DFT (r2SCAN) gives tetragonal Ag1 Y5 (space group P4/mmm, tetragonal) a crystal density of 5.039 g/cc, a mean nearest-neighbor separation of 3.353 Å, a unit-cell parameter a of 3.573 Å, a c-axis lattice parameter of 14.26 Å and a mean bond length between the Ag site and its 8 nearest neighbours of 3.133 Å.
WC gives trigonal Al1 Au1 Ba2 (space group P3m1, trigonal) (on the lattice of Ba2MgAu) a density of states N(E) averaged over approximately E_F ± 0.2 eV of 1.050 states/eV per atom and an average band velocity magnitude at E_F of 2.768 10⁵ m/s.
When unstrained BP (zinc blende, F-43m) is measured, the highest zone-centre phonon is 794 cm⁻¹ (300 K, Raman scattering). DFT (LDA) predicts that hexagonal BP (boron phosphide) (space group P-6m2, hexagonal) (-3% uniaxial strain along [1-100], other dimensions held) (remark: without LO-TO splitting) has a highest phonon wavenumber at q = 0 (without LO–TO splitting) of 1052 cm-1.
HSE12s gives tetragonal Al1 In2 Sc1 (space group P4/mmm, tetragonal) (on the lattice of YIn2Al) (remark: doubtful) an average band velocity magnitude at E_F of 4.786 10⁵ m/s.
SCAN predicts that tetragonal Ge1 Si1 Ti2 Y2 (space group P4mm, tetragonal) has a mean atomic volume of 20.7 Å^3/atom.
DFT (r2SCAN) gives trigonal Cs1 In1 O8 W2 (space group P-3m1, trigonal) (remark: without LO-TO splitting) a highest phonon wavenumber at q = 0 (without LO–TO splitting) of 1019 cm-1.
MS-PBEl predicts that orthorhombic Cu3 O4 Zn1 (space group Pmm2, orthorhombic) (remark: doubtful: it includes the strain energy of another functional's geometry) has a heat of formation of -0.60 eV/atom.
In the lab, unstrained KTaO3 (Pm-3m) shows a highest zone-centre phonon of 543 cm⁻¹ (powder, 300 K, infrared reflectivity). DFT-PBEsol predicts that cubic perovskite potassium tantalate (+1.2% shear strain between [110] and [001]) (remark: without LO-TO splitting) has a highest phonon wavenumber at q = 0 (without LO–TO splitting) of 533 cm-1.
DFT (r2SCAN) predicts that Ti3MoGe2 (space group P4/mmm) has a phonon-induced electrical resistivity parallel to the basal plane at 300 K of 78.98 μΩ cm, a c-axis electron-phonon resistivity at 300 K of 42.56 μΩ cm, an electron-phonon mass enhancement parameter λ of 0.627 and a 300 K electron mean free path of 2.847 nm.
DFT (LDA) gives cubic Bi1 Ir1 Zr1 (space group F-43m, cubic) (remark: without LO-TO splitting) a highest phonon wavenumber at q = 0 (without LO–TO splitting) of 187 cm-1.
BLYP predicts that Ir2CuAl (space group P4mm) has a calculated E_g of 0.00 eV.
PBE0-1/3 predicts that tetragonal Mg2 N2 Zn1 (space group I4/mmm, tetragonal) has a calculated smallest direct gap of 2.717 eV.
DFT (r2SCAN) gives tetragonal In1 Na2 P1 S4 (space group I-42m, tetragonal) a calculated E_g of 2.62 eV.
BEEF-vdW predicts that tetragonal Ni2 Pt1 Si3 (space group P4/mmm, tetragonal) has a minimum optical phonon frequency ω_min at the Γ point (imaginary modes negative) of 31.09 cm-1.
DFT-PBEsol gives LiZnPtSn (space group F-43m) a mean atomic volume of 15.6 Å^3/atom.
MACE-MPA-0 (machine-learned potential) predicts that tetragonal La1 Mg2 Pt2 (space group P4/mmm, tetragonal) has a C44 of 16.65 GPa, an isotropic Poisson ratio (VRH) of 0.387, a longitudinal sound speed in the polycrystalline material of 3.397 km/s, a transverse acoustic velocity v_T in polycrystalline form of 1.457 km/s and a Debye characteristic temperature from elastic data of 176.2 K.
DFT-PBEsol gives Al4SiC4 (space group P63mc) (+1% uniaxial strain along [1-100]) a minimum optical phonon frequency ω_min at the Γ point (imaginary modes negative) of 80.53 cm-1.
HSE03 gives B2 nickel monoaluminide (space group Pm-3m, cubic) (remark: without LO-TO splitting) a highest phonon wavenumber at q = 0 (without LO–TO splitting) of 291 cm-1.
DFT-PBEsol predicts that trigonal Bi1 Br6 Cs1 Sr1 (space group P312, trigonal) (+1.6% biaxial strain in the (11-20) plane, other dimensions held) has a minimum optical phonon frequency ω_min at the Γ point (imaginary modes negative) of 16.80 cm-1, a one-third of the trace of the high-frequency dielectric tensor of 3.046 and a long-wavelength index of refraction (isotropic average) of 1.745.
DFT (r2SCAN) gives rhombohedral S1 Se2 Sn4 Te1 (space group R3m, rhombohedral) a calculated smallest direct gap of 0.297 eV.
DFT (r2SCAN) predicts that W3Ir (space group Pm-3n) has a density of states N(E) averaged over approximately E_F ± 0.2 eV of 0.879 states/eV per atom, a modulus of rigidity (Hill average) of 143.2 GPa, an aggregate Young's modulus Y (VRH) of 376.0 GPa, a C11 of 648.6 GPa, a C12 of 178.2 GPa and a C44 of 101.5 GPa.
hybrid DFT (HSE06) gives tetragonal Au1 Cu1 Si2 Sr1 (space group I-4m2, tetragonal) (+1.6% uniaxial strain along [001]) a density of states N(E) averaged over approximately E_F ± 0.2 eV of 0.257 states/eV per atom, a strain energy of 2.080 meV/atom and a uniaxial stress (+ tensile, − compressive) of 1.881 GPa.
DFT (r2SCAN) gives trigonal Cl6 K1 Li1 Pd1 (space group P312, trigonal) (-0.8% biaxial strain in the (11-20) plane) a minimum optical phonon frequency ω_min at the Γ point (imaginary modes negative) of 45.43 cm-1, a one-third of the trace of the high-frequency dielectric tensor of 3.338 and a long-wavelength index of refraction (isotropic average) of 1.827.
WC predicts that Ti2GaN (space group P63/mmc) has a calculated E_g of 0.00 eV.